First-principles data

WSSe (R3m, No. 160), isolated sheet, 1-layer-thick film / rVV10 / calculated minimum direct energy gap 1.825 eV [observed: WSSe (alloy, P63/mmc): optical gap 1.77 eV (1 layer, micro-photoluminescence peak)]
AlBN₂ (Cm, No. 8), (0 1 0) facet, thickness t = 6.7 Å / r2SCAN meta-GGA / VBM depth below vacuum 5.17 eV
Ta₂NbN₅ (Cmc2₁, No. 36) / MACE-MPA-0 (machine-learned potential) / formation energy -1.01 eV/atom
WSTe (R3m) / PBE0@PBE / calculated minimum direct energy gap 2.605 eV
greenockite (CdS) / SevenNet-l3i5 (machine-learned potential) / volume 26.2 Å^3/atom [observed: volume 25.12 Å³/atom (diffraction)]
ordered Cd₀.₂Zn₀.₈Te (Cm, No. 8), neutral antisite Cd on the Zn sublattice (site 3 of 4), supercell of 30 atoms / HSE06@PBE / calculated widest band gap in the vicinity of the Fermi level 1.811 eV / calculated energy gap between occupied and unoccupied states 1.811 eV
SnBiSbTe₄ (R3m, No. 160), isolated sheet, 1-layer-thick film / rev-vdW-DF2 / CBM depth below vacuum 4.52 eV
WRuO₄ (Cmmm, No. 65), (0 1 0) facet, thickness t = 6.8 Å / PW91 / surface energy 1.08 J/m²
C40 TaSi₂, (0001) facet, thickness t = 6.6 Å / DFT (PBEsol) / DOS near EF (about ±0.2 eV) 0.843 states/eV per atom
W₂MoO₉ (Cmmm, No. 65) / HSE06@PBE / calculated band-gap energy 1.91 eV
α-Ga₂O₃, (0001) facet, thickness t = 6.7 Å / AM05 / calculated minimum direct energy gap 3.303 eV [observed: bulk Ga2O3 (α (corundum), R-3c): smallest direct gap 5.3 eV]
CdZrCSe (P3m1, No. 156), (112̄0) facet, thickness t = 6.0 Å / r2SCAN meta-GGA / CBM depth below vacuum 2.28 eV
MgCu₂SnSe₄ (C2/m, No. 12), (1 0 0) facet, thickness t = 19.0 Å / PBE+D3(BJ) / WF 5.31 eV
BeCd₄Se₂Te₃ (Cm, No. 8), (0 1 0) facet, thickness t = 8.7 Å / PBEsol+D3 / VBM depth below vacuum 5.55 eV
Hg₂ZnTe₃ (C2, No. 5), neutral antisite Zn on the Hg sublattice, 24-atom simulation cell, with respect to the elemental phases / r2SCAN+rVV10+SOC (remark: doubtful: it includes the strain energy of another functional's geometry) / defect formation enthalpy ΔHf -0.32 eV
Zn₃S₂Se (P3m1, No. 156), (112̄0) facet, thickness t = 7.7 Å / DFT (PBEsol) / average nearest-neighbor distance ⟨dNN⟩ 2.291 angstrom / film thickness (nucleus to nucleus) 6.442 angstrom / shortest interatomic contact 2.251 angstrom
quartz-type GeO₂ / DFT (PBE) / formation energy -1.56 eV/atom [observed: formation enthalpy -550 kJ/mol (298 K, thermochemical tables)]
MnP-type CoAs, Sn at the As position, on 1 of 16 sublattice sites / DFT (PBE) / unit-cell parameter a 5.284 angstrom / b lattice parameter 3.514 angstrom / lattice constant c 5.885 angstrom / average distance from the dopant site to its 6 nearest neighbors 2.547 angstrom / relative change in mean atomic volume 1.408 %
Ni, (1 1 1) facet, thickness t = 9.9 Å / DFT-LDA / average nearest-neighbor distance ⟨dNN⟩ 2.406 angstrom / film thickness (nucleus to nucleus) 7.858 angstrom / shortest interatomic contact 2.403 angstrom
GeSn2N4 (P21/m) / r2SCAN meta-GGA / unit-cell parameter a 8.546 angstrom / b lattice parameter 3.312 angstrom / lattice constant c 8.614 angstrom / mass per unit volume 5.708 g/cm3 / average nearest-neighbor distance ⟨dNN⟩ 1.922 angstrom / conventional unit cell angle β 119.1 deg
Ru (Fm-3m), neutral B interstitial, 36-atom cell / DFT (PBEsol) / DOS near EF (about ±0.4 eV) 0.999 states/eV per atom
NaNbSeS (P6̄m2, No. 187), (112̄0) facet, thickness t = 5.1 Å / DFT-LDA / WF 4.19 eV
ordered Al₁.₅Ga₀.₅O₃ (R3, No. 146), Zn at the Al position (site 2 of 3), on 1 of 12 sublattice sites / RPBE+D3 / total magnetization of the cell 1 μ_B / largest local magnetic moment (spin contribution) 0.098 μ_B
C15 CaPt₂ / optB88-vdW / DOS near EF (about ±0.4 eV) 0.587 states/eV per atom
Hf3Ge2 (P4/mbm), neutral Hf vacancy (6-fold site), 30-atom cell / r2SCAN meta-GGA / DOS near EF (about ±0.4 eV) 0.585 states/eV per atom
In7P2As5 (R3m) / PET-OMat-S (machine-learned potential) / bulk modulus 51 GPa
NiZnGa2 (P-3m1), (10-10) surface, 6.7 Å film / DFT (PBEsol) / DOS(EF) 0.419 states/eV per atom
ordered GaAs₀.₇₅P₀.₂₅ (P4̄3m, No. 215) / DFT (PBE) / volume 23.0 Å^3/atom
BAs (P3m1, No. 156), isolated sheet, 2-layer slab / PW91 (remark: doubtful) / CBM depth below vacuum 4.26 eV
PbTiTe₃ (R3m, No. 160), isolated sheet, 1-layer-thick film / rev-vdW-DF2 / WF 5.13 eV
ZrHfCN (R3m, No. 160), neutral antisite Zr on the Hf sublattice, 28-atom simulation cell, with respect to the elemental phases / DFT (PBE) / defect formation enthalpy ΔHf 0.13 eV
GeSb2Te4 (R3m), sheet, 1 layer / optB88-vdW / formation energy -0.06 eV/atom